Computed values

We ran MACE-MPA-0 (machine-learned potential) on HfPtTe4 [#10] (remark: doubtful: it includes the strain energy of another functional's geometry) and found that its formation energy is -0.5 eV per atom.
When rutile TiO2 [P42/mnm] (+1% biaxial strain in the (001) plane, other dimensions held) is calculated with DFT-LDA, the elastic strain energy is 3.186 meV per atom and the direction-averaged in-plane stress σip (positive for tension) is 4.934 GPa.
We ran r2SCAN meta-GGA on Ni3S4 [Fd-3m] and found that its near-Fermi-level density of states (DOS, window half-width ≈ 0.4 eV) is 0.550 states/eV per atom.
When Mo3Ti [#166] is calculated with EAM (force field), the bulk modulus B is 213 GPa.
We ran DFT (PBEsol) on tetragonal caesium superoxide and found that its atomic volume is 22 Å3/atom. Measurements on it find a volume of 24.55 Å³/atom (diffraction).
When N2NbZr [#123] ((110) plane strained biaxially by -3.6%) is calculated with r2SCAN meta-GGA (remark: without LO-TO splitting), the maximum zone-center phonon frequency (no LO-TO splitting) is 635 cm^-1.
When BaSnO2Cl2 [P4mm] is calculated with DFT (PBEsol) (remark: doubtful), the near-Fermi-level density of states (DOS, window half-width ≈ 0.2 eV) is 0.092 states/eV per atom.
We ran PBE+U on Al10Eu2PrZn2 [#44] and found that its lattice parameter a is 4.312 Å, its cell parameter along the b axis is 12.88 Å and its lattice constant c is 11.22 Å.
We ran DFT (PBE) on Co2FeMnNi4 [#25] (uniaxial strain ε = +1% along [100]) and found that its atomic volume is 11 Å3/atom.
When HfZr3N4 [Pm-3m] is calculated with DFT-LDA, the near-Fermi-level density of states (DOS, window half-width ≈ 0.2 eV) is 0.322 states/eV per atom.
When Co3Mn2Pd [#156] is calculated with DFT (PBE) (remark: doubtful: the cell isn't fully relaxed), the atomic volume is 12 Å3/atom.
When HfO8TiV2 [#21] is calculated with DFT (PBEsol), the total magnetic moment per atom is 0.2 μ_B/atom.
When LiO8 [#12] is calculated with r2SCAN+D3(BJ), the near-Fermi-level density of states (DOS, window half-width ≈ 0.2 eV) is 0.350 states/eV per atom.
We ran rSCAN on GeO4Si [#5] (uniaxial strain ε = -0.5% along [001]) and found that its electron effective mass is 0.61 mₑ.
We ran EAM (force field) on AgAuCo2 [#187] (uniaxial strain ε = +2.25% along [1-100]) and found that its atomic volume is 14 Å3/atom.
When BaPbO2S [P4/mmm] (at 1.5 GPa) is calculated with DFT (PBE), the lattice parameter a is 4.403 Å, the lattice constant c is 5.183 Å, the density is 6.752 g/cc, the average nearest-neighbor distance is 2.462 Å, the minimum distance from Pb to its nearest neighbors is 2.202 Å and the d_max from Pb to its first coordination shell is 2.202 Å.
When CdF8Sr3 [#221] (cell parameters taken from Ca3CdF8) is calculated with DFT (PBE), the lowest optical phonon frequency at Γ (imaginary shown as negative) is 124.2 cm^-1, the mean clamped-ion dielectric constant is 2.427, the long-wavelength index of refraction (isotropic average) is 1.558 and the birefringence (ne − no) is 0.000.
We ran DFT (PBEsol) on Ba3Nb2O9Pb [#194] and found that its lattice parameter a is 5.966 Å, its lattice constant c is 16.10 Å, its density is 6.352 g/cc, its average nearest-neighbor distance is 2.153 Å, its minimum distance from O to its nearest neighbors is 1.877 Å and its d_max from O to its first coordination shell is 2.149 Å.
We ran HSE06@PBE on Ta2O5 (ditantalum pentoxide) [#59] and found that its calculated smallest valence-to-conduction band gap at the same k-point is 4.560 eV. Experiment gives Ta2O5 (Amm2) a band gap of 4.0 eV (powder, diffuse reflectance).
We ran PW91 on CuNiSeTe [#160] (under 12 GPa) and found that its atomic volume is 16 Å3/atom.
When Ge4PdPt2Ru [#6] is calculated with DFT (PBEsol), the formation energy is -0.5 eV per atom.
When tetragonal zirconium(IV) oxide is calculated with r2SCAN meta-GGA, the calculated energy band gap is 4.6 eV. As measured, it has a band gap of 5.8 eV (tetragonal).
When a sheet of BiSb3Se3Te3 is calculated with HSE06@PBE, the calculated energy band gap is 1.0 eV.
When CHf2N2Zr [#44] is calculated with DFT (PBE), the lattice parameter a is 3.250 Å, the cell parameter along the b axis is 4.586 Å, the lattice constant c is 9.769 Å, the density is 11.14 g/cc and the average nearest-neighbor distance is 2.273 Å.
We ran DFT (PBE) on zinc-blende GeSi (sheared by +3.6% between the [110] and [001] axes) (remark: doubtful) and found that its mean clamped-ion dielectric constant is 15.90.
When Li4BN2Cl [P4/mmm] is calculated with PET-OMAD-S (machine-learned potential), the lowest optical phonon frequency at Γ (imaginary shown as negative) is 173.8 cm^-1.
We ran SCAN on Ba3IrMn2O9 [#160] ((0001) plane strained biaxially by -4.5%) and found that its total magnetic moment per atom is 0.1 μ_B/atom.
We ran r2SCAN meta-GGA on SbO2 (antimony dioxide) [#136] and found that its near-Fermi-level density of states (DOS, window half-width ≈ 0.2 eV) is 0.303 states/eV per atom.
We ran DFT (PBEsol) on Ba2LaO6Ru [#2] (+2% uniaxial deformation along [100], cell otherwise fixed) and found that its maximum spin magnetic moment on a single atom is 1.954 μB, its elastic strain energy is 2.309 meV per atom and its uniaxial stress σ (positive in tension) is 2.628 GPa. As measured, unstrained Ba2LaO6Ru (P-1) has an ordered moment of 1.96 μB (powder, for Ru, neutron diffraction).
We ran PET-OMat-S+D3(BJ) (machine-learned potential) on trigonal Se [P3221] and found that its stiffness matrix element C44 is 30.15 GPa. Measurements on it find a C44 of 14.8 GPa (trigonal, single crystal, 298 K).
We ran WC on InLiSe [#123] (remark: doubtful) and found that its average Fermi velocity is 7.420 10⁵ m/s.
We ran GFN1-xTB (tight binding) on AlGa3O6 [#8] and found that its atomic volume is 11 Å3/atom.